DFT results

PET-MAD-S 1.6 (machine-learned potential) predicts that TiMoSi2 (space group Pmc2_1) (+0.75% biaxial strain in the (100) plane) has a V/N of 14.3 Å^3/atom.
PBE predicts that Sr2Ag5Zn5 (space group P6mm) (+1% biaxial strain in the (0001) plane) has a V/N of 21.0 Å^3/atom.
Experiment gives unstrained CdCr2S4 (Fd-3m) a volume of 19.05 Å³/atom (diffraction). PET-OMat-S (machine-learned potential) gives spinel CdCr2S4 (space group Fd-3m) (+0.5% biaxial strain in the (001) plane) a V/N of 19.7 Å^3/atom.
PET-MAD-S 1.6 (machine-learned potential) predicts that Ga4AlN5 (space group R3m) has a V/N of 11.2 Å^3/atom.
optB88-vdW gives TaSn2Se6 (space group P-3m1) (+1% biaxial strain in the (0001) plane) a V/N of 26.4 Å^3/atom.
Experiment gives unstrained TaRu (P4/mmm) a volume of 15.37 Å³/atom (diffraction). PET-OMAD-S (machine-learned potential) gives tetragonal TaRu (+1.2% uniaxial strain along [100]) a V/N of 15.5 Å^3/atom.
Experimentally, unstrained Ta2C (P-3m1) has a volume of 13.77 Å³/atom (293 K, diffraction). SevenNet-0 (machine-learned potential) gives alpha-Ta2C (space group P-3m1) (+2% biaxial strain in the (0001) plane) a V/N of 14.3 Å^3/atom.
PBE predicts that InScO3 (space group C2/m) (+2% biaxial strain in the (010) plane) has a V/N of 13.4 Å^3/atom.
When Fe3Pd (Pm-3m) is measured, the volume is 13.91 Å³/atom (diffraction). PBEsol predicts that Fe3Pd (space group P-3m1) has a V/N of 12.4 Å^3/atom.
GFN1-xTB (tight binding) gives Co3NiSi4 (space group R3) (-1.2% uniaxial strain along [0001]) a V/N of 11.6 Å^3/atom.
PBEsol predicts that Al3InP4 (space group P-43m) has a V/N of 21.6 Å^3/atom.
In experiments on unstrained MnB2 (P6/mmm), the volume is 7.92 Å³/atom (diffraction). SevenNet-l3i5 (machine-learned potential) predicts that MnB2 (space group P6/mmm) (+1.5% biaxial strain in the (0001) plane) has a V/N of 7.5 Å^3/atom.
PBEsol gives Ta3Nb2N5 (space group Amm2) (+1% biaxial strain in the (001) plane) a V/N of 10.8 Å^3/atom.
optB86b-vdW predicts that SnPbGe2 (space group P-4m2) (-1% biaxial strain in the (110) plane) has a V/N of 31.0 Å^3/atom.
PET-OMat-S (machine-learned potential) predicts that CoPdNi2 (space group C2/m) (-1% uniaxial strain along [100]) has a V/N of 12.0 Å^3/atom.
PBE+D3(BJ) predicts that Mo4Se3S5 (space group Cm) (-1.2% biaxial strain in the (100) plane) has a V/N of 17.9 Å^3/atom.
r2SCAN predicts that Pb2ZnSSe2 (space group I-4m2) has a V/N of 31.8 Å^3/atom.
PBE gives Sr3Hg2 (space group P4/mbm) a V/N of 37.3 Å^3/atom.
As measured, unstrained BaCoF4 (Cmc21) has a volume of 15.11 Å³/atom (296 K, diffraction). MACE-MPA-0 (machine-learned potential) gives BaCoF4 (space group Cmc2_1) (+0.5% biaxial strain in the (001) plane) a V/N of 16.4 Å^3/atom.
PBE+D3(BJ) predicts that HfZrTa2Te8 (space group P2/m) has a V/N of 26.7 Å^3/atom.
PBEsol predicts that LaSiGeTaO8 (space group I-4m2) (+0.75% biaxial strain in the (100) plane) has a V/N of 12.5 Å^3/atom.
MACE-MPA-0 (machine-learned potential) gives CaMgCo2Al8 (space group Cmmm) a V/N of 17.9 Å^3/atom.
PBEsol predicts that MgCd2 (space group C2/m) (-1% biaxial strain in the (001) plane) has a V/N of 20.3 Å^3/atom.
EAM (force field) predicts that FeNi7 (space group C2/m) has a V/N of 11.0 Å^3/atom.